Simulation summary

NiPtSi₂ (Pmc2₁, orthorhombic), biaxially strained by -1.5% in the (100) plane by PBE → density of states within about 0.2 eV of the Fermi energy 0.237 states/eV per atom, strain energy 4.540 meV per atom, average in-plane normal stress (+ tensile, − compressive) -3.542 GPa
Ni₄GeSi (Pmmn, orthorhombic), +1.6% strain along [010], no Poisson relaxation by PBE → average nearest-neighbour interatomic distance 2.370 angstrom, shortest bond length from Ni to its first coordination sphere 2.265 angstrom, largest Ni–ligand distance in the first coordination shell 2.737 angstrom
GeSnO₄ (Cmmm, orthorhombic) by LDA → minimum optical phonon frequency ω_min at the Γ point (imaginary modes negative) 116.2 cm⁻¹
Be₄CdS₄Te (R3m, rhombohedral) by PET-OMat-S (machine-learned potential) (remark: without LO-TO splitting) → ω_max(Γ) 612 cm⁻¹
ScAl3O6 (Pm) by SevenNet-l3i5 (machine-learned potential) → minimum optical phonon frequency ω_min at the Γ point (imaginary modes negative) -45.42 cm⁻¹
CuNiCo₂ (Imm2, orthorhombic), sheared by +2.4% between the [100] and [010] axes by EAM (force field) → strain energy 1.133 meV per atom, τ_shear 1.336 GPa
TiZrN₂ (P4/mmm, tetragonal), ε_[001] = -0.5%, uniaxial by PBE → average volume per atom 11 Å^3/atom
In₂Zn₂CdO₆ (R3m, rhombohedral) by r2SCAN → hole eff. mass (directional harmonic avg.) 0.803 m_0
hcp Cd, biaxially strained by -4.5% in the (0001) plane by PBEsol (remark: without LO-TO splitting) → ω_max(Γ) 93 cm⁻¹
MoWS₃Se (P3m1, trigonal), biaxially strained by +1.6% in the (0001) plane by GLLB-SC → calculated smallest direct gap 0.637 eV
YSc2AlN4 (P1) by PET-OMat-S (machine-learned potential) → formation enthalpy -1.6 eV/atom
cubic CdCsCl₃, biaxially strained by +3% in the (001) plane, cell otherwise fixed by PBEsol → calculated E_gap 1.5 eV; vs experiment: unstrained CdCsCl3 (P63/mmc): optical gap = 4.75 eV (optical absorption)
Y2Ni8GaAl (Cmmm) by PBEsol → density of states within about 0.4 eV of the Fermi energy 0.666 states/eV per atom, VRH shear modulus G 73.14 GPa, aggregate Young's modulus Y (VRH) 189.8 GPa
MnNb2O7 (Cm) by PBE+U → magnetization M 0.1 Bohr magnetons per atom
Mg₂Si (Fm3̄m, cubic) by r2SCAN → compression modulus 58 GPa; vs experiment: bulk modulus = 55 GPa
Hf₃SiO₈ (Pmmm, orthorhombic) by PBEsol → mass per unit volume 9.644 g cm⁻³, average nearest-neighbour interatomic distance 2.057 angstrom, a 3.552 angstrom, unit cell dimension b 4.920 angstrom, unit-cell parameter c 6.812 angstrom, average distance from the Si site to its 8 nearest neighbors 2.033 angstrom
ScAu2 (I4/mmm) by PBEsol → mass per unit volume 13.63 g cm⁻³, average nearest-neighbour interatomic distance 2.850 angstrom, a 3.508 angstrom, unit-cell parameter c 8.691 angstrom, average distance from the Au site to its 10 nearest neighbors 2.880 angstrom; vs experiment: a = 3.508, c = 8.725 Å (MoSi2 type)
TaScLi₂ (Pmm2, orthorhombic), ε_[100] = +0.75%, uniaxial by r2SCAN (remark: doubtful: the average over energy may be far from the value at the Fermi level itself, and can even change the other way) → density of states within about 0.2 eV of the Fermi energy 0.690 states/eV per atom
LaYCu2Sb4 (P4mm), +1.2% uniaxial strain along [100] by r2SCAN → unit-cell parameter c 10.24 angstrom, mass per unit volume 7.254 g cm⁻³, average nearest-neighbour interatomic distance 2.902 angstrom, shortest bond length from Y to its first coordination sphere 3.210 angstrom, largest Y–ligand distance in the first coordination shell 3.307 angstrom, average strain perpendicular to the loading direction -0.407 %
Ni (Fm-3m) by PBE → density of states within about 0.2 eV of the Fermi energy 1.683 states/eV per atom, average electron speed at the Fermi level 2.806 10⁵ m/s, spin polarization around the Fermi energy -79.03 %, VRH shear modulus G 95.45 GPa, aggregate Young's modulus Y (VRH) 246.9 GPa, elastic stiffness constant C11 278.7 GPa; vs experiment: shear modulus = 80 GPa, Young's modulus = 207 GPa, C11 = 245 GPa (single crystal, 300 K)
soda niter (NaNO₃) by PET-OMAD-S+D3(BJ) (machine-learned potential) → average volume per atom 12 Å^3/atom; vs experiment: volume = 12.28 Å³/atom (diffraction)
TiZrO₄ (Cm, monoclinic), ε_[010] = +1.6%, uniaxial by LDA → average volume per atom 13 Å^3/atom
InAlS3 (R32) by HSE06@PBE → calculated smallest direct gap 2.424 eV
theta-Al₂O₃ by rigid-ion Morse (force field) → average volume per atom 9 Å^3/atom; vs experiment: volume = 9.37 Å³/atom (diffraction)
CuCdZn4O6 (R3) by LDA → mass per unit volume 6.180 g cm⁻³, average nearest-neighbour interatomic distance 1.961 angstrom, a 5.604 angstrom, unit-cell parameter c 15.81 angstrom, average distance from the Cu site to its 4 nearest neighbors 1.943 angstrom
alpha-rhombohedral B, ε_[11̄00] = +1.5%, uniaxial by GW (G₀W₀@PBE) → calculated E_gap 2.1 eV; vs experiment: unstrained B (phase not stated): band gap = 1.6 eV (298 K, indirect)
In₅P₃As₂ (Cm, monoclinic), ε_[010] = +2.4%, uniaxial by PBE0@PBE (remark: doubtful: a single step from semilocal orbitals may not be sound here) → calculated E_gap 1.0 eV; vs experiment: In5P3As2 (alloy, F-43m): band gap = 0.93 eV (film, 4 K, photoluminescence)
NbTaAgLiO₆ (R3, rhombohedral) by PBEsol → formation enthalpy -2.3 eV/atom
HgPdO2 (Pmna) by SevenNet-0 (machine-learned potential) → formation enthalpy -0.4 eV/atom
TiAl₂BaO₆ (P4/mmm, tetragonal) by PBEsol → average volume per atom 10 Å^3/atom
GeNbO₄ (R3̄m, rhombohedral) by MACE-MPA-0 (machine-learned potential) → VRH shear modulus G 76.63 GPa, aggregate Young's modulus Y (VRH) 204.3 GPa, elastic stiffness constant C11 334.1 GPa, elastic stiffness constant C12 140.2 GPa, elastic stiffness constant C13 163.8 GPa, elastic stiffness constant C33 243.2 GPa
ScB₃N₄ (Imm2, orthorhombic), same cell size and shape as AlB₃N₄ by optB88-vdW → calculated E_gap 0.0 eV